DFT results

| crystal | symmetry | system | method | remark | result | experiment |
|---|---|---|---|---|---|---|
| niobium oxide arsenate | P4/nmm | under uniaxial strain of -1% in the [110] direction | DFT-PBE | - | mean transverse strain 0.409 % | - |
| intermetallic GaCu2 | I4/mmm | - | DFT-PBE | - | formation energy -0.06 eV/atom | - |
| Fe5W3 | Im-3m | on the lattice of Mo5W3 | AM05 | - | net magnetic moment 1.35 μB/atom | - |
| InGaSe2 | R3m | - | PBE+D3(BJ) | - | lattice constant a 3.894 Å; lattice constant c 24.34 Å; density 5.339 g/cm³; mean distance to the nearest neighbour 2.570 Å; shortest distance from Ga to its first shell of neighbours 2.517 Å; longest distance from Ga to its first shell of neighbours 2.616 Å | - |
| Pb2BiNbO6 (lead bismuth niobium oxide) | Pmm2 | - | r2SCAN+rVV10 | - | volume 16.5 Å³/atom | - |
| VReS2Te2 | P-6m2 | (0001) plane strained biaxially by +0.75% | PBE+D3(BJ) | - | lattice constant a 3.281 Å; lattice constant c 12.19 Å; density 8.129 g/cm³; mean distance to the nearest neighbour 2.539 Å; shortest distance from Te to its first shell of neighbours 2.705 Å; longest distance from Te to its first shell of neighbours 2.705 Å | - |
| Zr2O3S | Pmm2 | (001) plane strained biaxially by -2% | DFT-PBE | doubtful | hole mass (harmonic mean over directions) 1.296 m_e | - |
| BaSrNb2O6 (barium strontium niobium oxide) | Fm-3m | - | DFT-PBEsol | - | density 6.328 g/cm³; mean distance to the nearest neighbour 2.193 Å; lattice constant a 8.102 Å; mean distance from the Nb site to its 6 nearest neighbours 2.026 Å | - |
| Pt5NiGe3Si | Amm2 | - | DFT-PBEsol | - | longest distance from Pt to its first shell of neighbours 2.979 Å | - |
| Sc2AgGeN4 | P-6m2 | - | SevenNet-0 (machine-learned potential) | - | lowest optical phonon at the zone centre (negative if imaginary) 79.58 cm⁻¹ | - |
| TiSi2C3 | P3m1 | -1.5% biaxial strain in the (0001) plane | PET-OMat-S (machine-learned potential) | - | volume 11.2 Å³/atom | - |
| Cs4HgCdTe2 | R-3m | -1% biaxial strain in the (0001) plane | DFT-PBE | - | lattice constant a 6.394 Å; lattice constant c 31.80 Å; density 4.866 g/cm³; mean distance to the nearest neighbour 3.919 Å; shortest distance from Hg to its first shell of neighbours 3.918 Å; longest distance from Hg to its first shell of neighbours 3.964 Å | - |
| BaCr2O5 (barium chromium oxide) | C2/m | - | PBE+U | - | volume 12.8 Å³/atom | - |
| YSc2N3 (yttrium scandium nitride) | P-3m1 | - | DFT-r2SCAN | - | hole mass (harmonic mean over directions) 0.363 m_e | - |
| BaAl2SnO6 | R32 | - | DFT-PBEsol | - | density 6.090 g/cm³; mean distance to the nearest neighbour 2.002 Å; lattice constant a 5.353 Å; lattice constant c 13.38 Å | - |
| Mg5ZnO6 (magnesium zinc oxide) | P-3m1 | - | HSE03 | - | calculated smallest direct gap 5.049 eV | - |
| ordered K0.75Na0.25Au2 | P3m1 | - | PET-OMat-S (machine-learned potential) | - | volume 23.0 Å³/atom | - |
| AlGaB2N4 | Amm2 | under uniaxial strain of +1% in the [001] direction | DFT-PBEsol | - | volume 8.2 Å³/atom | - |
| In3AlAsSb3 | R3m | - | DFT-PBEsol | - | density of states within about 0.2 eV of the Fermi level 0.489 states/eV per atom | - |
| HoAgTe2 (holmium silver telluride) | I41/amd | - | DFT-PBEsol | doubtful | density of states within about 0.2 eV of the Fermi level 0.908 states/eV per atom; spin polarisation near the Fermi level -70.89 % | - |
| cubic perovskite strontium stannate | - | - | LAK | - | mean electron effective mass 0.24 m_e | - |
| intermetallic HfRu | Pm-3m | constrained to the HfCo lattice | DFT-PBEsol | - | longitudinal speed of sound in a polycrystal 5.630 km/s; transverse speed of sound in a polycrystal 2.934 km/s; elastic Debye temperature 396.6 K | - |
| WMoS2Se2 | P3m1 | - | rev-vdW-DF2 | - | calculated smallest direct gap 1.410 eV | WMoS2Se2 (alloy, P63/mmc): optical gap 1.74 eV (nanostructure, UV-Vis absorbance) |
| monoclinic barium bismuthate | C2/m | [010], [001] shear strain component = +2.25% | DFT (LDA) | doubtful | density of states within about 0.2 eV of the Fermi level 0.045 states/eV per atom | - |
| Sc2InAlN4 (scandium indium aluminum nitride) | C2/m | [100], [010] shear strain component = +3% | DFT-PBE | - | mean distance to the nearest neighbour 2.156 Å; shortest distance from Sc to its first shell of neighbours 2.165 Å; longest distance from Sc to its first shell of neighbours 2.333 Å | - |
| ordered Ga0.25Al0.75N | P-4m2 | (110) plane strained biaxially by -2.4% | DFT-r2SCAN | - | strain normal to the (110) plane 2.398 % | - |
| InAl2As3 (indium aluminum arsenide) | Cm | - | DFT-PBEsol | - | density 4.442 g/cm³; mean distance to the nearest neighbour 2.484 Å; lattice constant a 15.24 Å; lattice constant b 4.100 Å; lattice constant c 9.788 Å; β of the conventional cell 105.8 ° | - |
| HgZn3S3Se | P3m1 | - | Stillinger-Weber (force field) | - | bulk modulus 78 GPa | - |
| BST50 | P4/mmm | - | RPBE | doubtful | hole mass (harmonic mean over directions) 1.188 m_e | - |
| MgGeN2 | P21/c | +1% biaxial strain in the (010) plane | DFT-HSE06 | - | calculated smallest direct gap 3.667 eV | MgGeN2 (Pna21): band gap 4.28 eV (film, optical transmittance) |
| Ta2MoVC4 | C2/m | - | PW91 | - | density of states within about 0.2 eV of the Fermi level 0.386 states/eV per atom | - |
| Li3CrGe2 (lithium chromium germanide) | C2/c | - | DFT-PBE | - | volume 15.2 Å³/atom | - |